Calculated properties

Formula & Space group & Case & Functional & Remark & Result & experiment \\
\hline
Al4P2AsSb & Amm2 & +1.5% biaxial strain in the (001) plane & rSCAN & - & volume 23.5 Å³/atom & - \\
Sr3FeNb2O9 & P-3m1, trigonal & - & DFT-r2SCAN & - & formation energy -2.98 eV/atom & - \\
Mg2AuGaSe4 & I-42m & at 4 GPa & DFT-HSE06 & - & change in volume -6.099 % & - \\
CuYSn & P6_3mc, hexagonal & - & DFT (LDA) & without LO-TO splitting & highest zone-center phonon 202 cm-1 & - \\
ScPbIO6 & P312 & - & DFT-PBEsol & - & elastic Debye temperature 339.9 K & - \\
LaMnSbO6 & P312, trigonal & (10-10)-plane biaxial strain: -1% & DFT (LDA) & - & magnetic moment 0.33 μB/atom & - \\
Li4BaSb2 & R-3m, rhombohedral & - & DFT-PBEsol & - & elastic constant C13 9.90 GPa; elastic constant C33 67.24 GPa; elastic constant C44 18.10 GPa; Poisson's ratio (Hill average) 0.190; longitudinal speed of sound in a polycrystal 3.960 km/s; transverse speed of sound in a polycrystal 2.451 km/s & - \\
Hg3SSe2 & C2/c & - & DFT-PBEsol & - & volume 25.3 Å³/atom & - \\
Zr2PtS6 & P-3m1, trigonal & [1-100] axis strained uniaxially by +3% & HSE06+D3 & - & lowest optical phonon at the zone centre (negative if imaginary) 21.09 cm⁻¹ & - \\
RhZn2Ga & P6_3/mmc, hexagonal & - & r2SCAN+SOC & - & formation energy -0.37 eV/atom & - \\
Sr4Po3S & Pm-3m, cubic & - & PBEsol+SOC & - & volume 36.1 Å³/atom & - \\
antiperovskite Sc3InN & Pm-3m, cubic & -3.6% strain along [110], no Poisson relaxation & optB88-vdW & - & lowest optical phonon at the zone centre (negative if imaginary) 149.0 cm⁻¹ & - \\
Ca2BiBr & R-3m, rhombohedral & - & r2SCAN+SOC & - & calculated smallest direct gap 0.572 eV & - \\
ZrPt7 & Fm-3m, cubic & - & TM & - & density of states within about 0.2 eV of the Fermi level 0.981 states/eV per atom & - \\
MnFePtGa & F-43m, cubic & - & DFT-HSE06 & doubtful & volume 14.4 Å³/atom & - \\
InGa4P5 & Imm2, orthorhombic & - & PET-MAD-S 1.6+D3(BJ) (machine-learned potential) & - & bulk modulus 78 GPa & - \\
InGa3P2Bi2 & Amm2, orthorhombic & - & DFT-PBEsol & - & density of states within about 0.4 eV of the Fermi level 0.143 states/eV per atom & - \\
La2GaGe & Fm-3m, cubic & - & DFT-HSE06 & - & formation energy -0.65 eV/atom & - \\
Cs2PbF6 & P-3m1, trigonal & - & DFT (LDA) & - & elastic constant C13 25.91 GPa; elastic constant C33 43.10 GPa; elastic constant C44 18.98 GPa; Poisson's ratio (Hill average) 0.309; longitudinal speed of sound in a polycrystal 2.989 km/s; transverse speed of sound in a polycrystal 1.571 km/s & - \\
Rb2SrMgBi2 & P-4m2 & - & DFT-PBEsol & - & electron effective mass 0.09 m_e & - \\
Hf3ZrPd6Ag2 & I4mm, tetragonal & - & SevenNet-0 (machine-learned potential) & - & shear modulus (Hill average) 27.42 GPa; Young's modulus (Hill average) 77.48 GPa; highest zone-centre vibration of the computed cell 179.6 cm⁻¹; energy of mixing from Hf2Pd3Ag and Zr2Pd3Ag in the P4mm structure -4.327 meV/atom; Poisson's ratio (Hill average) 0.413; longitudinal speed of sound in a polycrystal 3.989 km/s & - \\
dreyerite (BiVO4) & - & - & DFT-r2SCAN & - & volume 14.3 Å³/atom & volume = 14.63 Å³/atom (diffraction) \\
InGeTe & R-3m, rhombohedral & - & rVV10 & - & shear modulus (Hill average) 15.68 GPa; Young's modulus (Hill average) 39.75 GPa; elastic constant C11 59.88 GPa; elastic constant C12 17.77 GPa; elastic constant C13 14.54 GPa; elastic constant C33 45.94 GPa & - \\
CaInP & P3m1, trigonal & - & DFT-PBEsol & - & lowest optical phonon at the zone centre (negative if imaginary) 135.3 cm⁻¹; mean lattice thermal conductivity at 300 K 4.780 W/(m K); lattice thermal conductivity across the c axis at 300 K 4.995 W/(m K); lattice thermal conductivity along the c axis at 300 K 4.351 W/(m K); mean lattice thermal conductivity at 300 K with a single isotope of each element 4.809 W/(m K) & - \\